{"compound": "CaIn2O4", "space_group": "P21/m", "method": "r2SCAN+D3(BJ)", "cell volume per atom [Å³ per atom]": 13.9}
{"compound": "intermetallic Ba10CaLa", "space_group": "I4/mmm", "method": "DFT-HSE06", "remark": "doubtful: it relaxed to a cell whose proportions differ from the given one's by over 8%", "DOS near E_F (about ±0.4 eV) [states/eV per atom]": 1.275}
{"compound": "intermetallic Ti4IrZn", "space_group": "P4/mmm", "method": "DFT-r2SCAN", "DOS near E_F (about ±0.2 eV) [states/eV per atom]": 0.582}
{"compound": "intermetallic W2IrCo", "space_group": "I4/mmm", "method": "vdW-DF-cx", "cell volume per atom [Å³ per atom]": 13.8}
{"compound": "LaLu3S8", "space_group": "P1", "method": "DFT-r2SCAN", "conduction-band effective mass [mₑ]": 0.46}
{"compound": "intermetallic MnAu2", "space_group": "I4/mmm", "method": "PET-OMat-S (machine-learned potential)", "remark": "without LO-TO splitting", "ω_max(Γ) [cm⁻¹]": 170}
{"compound": "intermetallic NbMo2", "space_group": "Cmmm", "method": "DFT-PBEsol", "longitudinal sound velocity v_l (polycrystalline) [km s⁻¹]": 6.274, "polycrystalline shear wave velocity [km s⁻¹]": 3.272, "Debye characteristic temperature from elastic data [K]": 432.8}
{"compound": "Sn2Pb2SSe2Te", "space_group": "Pmm2", "method": "PET-MAD-S 1.6 (machine-learned potential)", "ΔH_f [eV per atom]": -0.49}
{"compound": "Mg4Mn4Si3Ge", "space_group": "I4mm", "system": "uniaxially strained by +0.5% along [110]", "method": "DFT-r2SCAN", "remark": "not the ground state; doubtful: the cells may be in different spin or electronic states, so their differences needn't come from the stated change", "lowest Γ-point phonon frequency excluding acoustic modes (imaginary reported as negative) [cm⁻¹]": 124.8}
{"compound": "potassium rhodium selenide KRhSe2", "space_group": "R3m", "system": "(0001)-plane biaxial strain: -1.5%", "method": "DFT-PBEsol", "cell volume per atom [Å³ per atom]": 22.1}
{"compound": "sodium cerium selenide NaCeSe2", "space_group": "R-3m", "method": "DFT-PBEsol", "largest local magnetic moment (spin contribution) [Bohr magnetons]": 0.927}
{"compound": "strontium yttrium gold selenide SrYAuSe3", "space_group": "Cmcm", "method": "DFT-HSE06", "theoretical E_g [eV]": 2.01}
{"compound": "TiSiN2O", "space_group": "Cc", "method": "DFT-PBEsol", "ΔH_f [eV per atom]": -1.80}
{"compound": "ZnGa2SeS3", "space_group": "Cm", "method": "r2SCAN+D3(BJ)-ATM", "theoretical E_g [eV]": 2.11}
{"compound": "zinc tin telluride Zn2SnTe4", "space_group": "P-42m", "method": "AM05", "cell volume per atom [Å³ per atom]": 31.1}
{"compound": "Al2AsSb", "space_group": "P3m1", "method": "DFT-PBEsol", "Debye characteristic temperature from elastic data [K]": 316.0}
{"compound": "Cu2CdPbSe2Te2", "space_group": "Fmm2", "system": "under 2 GPa pressure", "method": "DFT (LDA)", "DOS near E_F (about ±0.2 eV) [states/eV per atom]": 0.258}
{"compound": "intermetallic VPt", "space_group": "P4/mmm", "system": "(100)-plane biaxial strain: +3%", "method": "SCAN", "cell volume per atom [Å³ per atom]": 14.3, "expt.": "unstrained VPt (P4/mmm): volume = 14.08 Å³/atom (diffraction)"}
{"compound": "CuBC4N4", "space_group": "P-43m", "system": "-2.4% biaxial strain in the (001) plane, other dimensions held", "method": "evGW@r2SCAN", "theoretical E_g [eV]": 6.31}
{"compound": "magnesium mercury zinc sulfide Mg2Hg2ZnS5", "space_group": "Cm", "method": "DFT-HSE06", "conduction-band effective mass [mₑ]": 0.20}
{"compound": "Y3BiO2S4", "space_group": "Cm", "method": "DFT (LDA)", "orientationally averaged effective hole mass (harmonic average) [mₑ]": 1.079}
{"compound": "calcium tin lead telluride Ca3Sn2PbTe6", "space_group": "C2/m", "system": "(001)-plane biaxial strain: -0.5%", "method": "DFT-PBEsol", "cell volume per atom [Å³ per atom]": 31.5}
{"compound": "TaGa2", "space_group": "P4/mmm", "method": "TPSS", "ΔH_f [eV per atom]": -0.01}
{"compound": "intermetallic Pd2ZnAl", "space_group": "Fm-3m", "method": "HISS", "theoretical E_g [eV]": 0.00}